First-principles data

compound & space group & system & theory & remark & result & expt. \\
\hline
Ge$_2$N$_2$O & #44 & uniaxial strain ∥ [010]: +1.5% & PBEsol+D3(BJ) & - & direction-averaged hole mass m$_h$ (harmonic mean) 1.481 m₀; energy relative to the unstrained structure 1.115 meV atom⁻¹; uniaxial tensile stress (negative in compression) 1.949 GPa & - \\
polarite (BiPd) & - & - & PW91 & doubtful: it includes the strain energy of another functional's geometry & formation enthalpy -0.29 eV/atom & - \\
ZrO2 & P42/nmc & - & DFT (PBE) & - & V/N 11.6 Å^3/atom & volume 11.16 Å³/atom (diffraction) \\
CrN$_2$Nb & #166 & - & MACE-MPA-0 (machine-learned potential) & without LO-TO splitting & ω$_{max}$(Γ) 481 cm-1 & - \\
ordered HgS$_{0.75}$Se$_{0.25}$ & #156 & - & PET-MAD-S 1.6 (machine-learned potential) & - & formation enthalpy -0.23 eV/atom & - \\
SSeW & #8 & (100) in-plane biaxial strain of -0.8% & PBE+D3(BJ) & - & direction-averaged hole mass m$_h$ (harmonic mean) 0.789 m₀; energy relative to the unstrained structure 2.099 meV atom⁻¹; avg. in-plane stress (+ = tension) -2.184 GPa & - \\
ordered Ta$_{0.25}$Nb$_{0.75}$As$_{0.5}$P$_{0.5}$ & #8 & uniaxial strain ∥ [010]: -2.4%, transverse dimensions constant & DFT (PBE) & - & average nearest-neighbour interatomic distance 2.541 angstrom; shortest As–neighbor distance in the first coordination shell 2.591 angstrom; longest As bond length in the first coordination shell 2.631 angstrom & - \\
antiperovskite Rb3AuO & Pm-3m & - & DFT (PBEsol) & - & formation enthalpy -0.62 eV/atom & - \\